At the GFN1-xTB (tight binding) level, monoclinic Ge8Si5Sn3 (Cm) (Cm atomic arrangement with 54% mixed pairs) shows a volume of 24.6 Å³ per atom.
At the rev-vdW-DF2 level, trigonal HfS2Se2Sn (P3m1) (biaxially strained by +1% in the (0001) plane) shows an energy relative to the unstrained cell of 1.971 meV/atom and a mean in-plane stress, positive in tension of 1.348 GPa.
According to PET-OMat-S (machine-learned potential), Na2FeCoAs2 (P-4m2) has a volume of 17.8 Å³ per atom.
According to PBEsol, tetragonal Co3FeMnNi3 (P-4m2) (biaxially strained by -1% in the (001) plane) has a density of states within about 0.2 eV of the Fermi level of 1.184 states/eV per atom, a spin polarisation near the Fermi level of -3.92 %, a largest spin moment on one atom of 2.730 μB, an energy relative to the unstrained cell of 1.790 meV/atom and a mean in-plane stress, positive in tension of -2.640 GPa.
At the PBEsol level, monoclinic GeNi8Si7 (Cm) (biaxially strained by -1% in the (001) plane) shows a longest distance from Ni to its first shell of neighbours of 2.738 Å and a strain normal to the (001) plane of 0.860 %.
At the GW (G0W0 from PBE) level, rhombohedral perovskite KNbO3 (+2% [0001] uniaxial strain, lateral dimensions fixed) shows a calculated smallest direct gap of 5.016 eV.
According to rigid-ion Morse (force field), orthorhombic MgO4Zn3 (Amm2) has a volume of 11.8 Å³ per atom.
According to PBE, monoclinic GePd2Si (P21) has a mean distance from the Pd site to its first shell of neighbours of 2.873 Å.
At the LAK level, rock salt TeY shows a volume of 30.5 Å³ per atom. As measured, it has a volume of 28.30 Å³/atom (diffraction).
According to PBE+D3(BJ), tetragonal Pb2Pt (I4/mmm) has a density of states within about 0.2 eV of the Fermi level of 0.606 states/eV per atom, a mean Fermi velocity of 7.501 10⁵ m/s, a shear modulus (Hill average) of 11.41 GPa, a Young's modulus (Hill average) of 32.08 GPa, an elastic constant C11 of 83.43 GPa and an elastic constant C12 of 57.69 GPa.
According to LDA, orthorhombic In2N5Sc2Y (Imm2) (biaxially strained by -1% in the (001) plane) has a volume of 11.9 Å³ per atom.
According to RPBE, hexagonal HfMoN2 (P-6m2) (biaxially strained by +1.5% in the (11-20) plane) has a density of states within about 0.2 eV of the Fermi level of 0.635 states/eV per atom, an energy relative to the unstrained cell of 6.980 meV/atom and a mean in-plane stress, positive in tension of 6.758 GPa.